Simulation summary

Q: What does DFT-PBE give for the (010) face of Ta2AsP [Imm2, orthorhombic] (5.1 Å thick)?
A: The E_vac − E_F is 4.51 eV.

Task: estimate the DFT (LDA) result for a two-dimensional crystal of hexagonal graphite (carbon) (4 layers thick) (remark: doubtful).
Answer: E_vac − E_F 4.54 eV
As measured, C (graphene, P63/mmc) has a work function of 4.6 eV (monolayer).

Task: estimate the DFT-PBEsol result for a neutral Ge vacancy in a sheet of GeSb2SeTe3 (28-atom cell) (remark: doubtful).
Answer: E_vac − E_F 5.85 eV

Q: What does DFT (r2SCAN) give for the (11-20) face of strontium digermanide [P-3m1, trigonal] (8.4 Å thick)?
A: The E_vac − E_F is 3.57 eV.

Task: estimate the revPBE+D3(BJ) result for the (110) face of LiAg2Cd [Fm-3m, cubic] (9.4 Å thick).
Answer: E_vac − E_F 3.80 eV

Task: estimate the DFT (LDA) result for the (0001) surface of FeCo2 [P-3m1] (18.5 Å film).
Answer: E_vac − E_F 5.31 eV

Q: What does DFT-PBE give for the (101) face of CuAl2-type chromium diantimonide (6.5 Å thick)?
A: The E_vac − E_F is 4.47 eV.

Q: What does DFT-PBE give for the (110) face of L10 iron palladium (5.7 Å thick)?
A: The E_vac − E_F is 4.58 eV.

Q: What does DFT (r2SCAN) give for the Br_Te defect (site 1 of 2) in a sheet of MoSeTe (dopant: Br, 25%) (remark: doubtful)?
A: The E_vac − E_F is 4.96 eV.

Task: estimate the DFT (r2SCAN) result for the (111) face of Cu3Au-type PtCu3 (6.5 Å thick).
Answer: E_vac − E_F 5.14 eV

Task: estimate the DFT-PBEsol result for the (110) face of Co2Pd [I4/mmm, tetragonal] (7.4 Å thick).
Answer: E_vac − E_F 4.92 eV

Task: estimate the DFT-PBEsol result for the (110) surface of Zr2CN [P4/mmm] (11.5 Å film).
Answer: E_vac − E_F 2.95 eV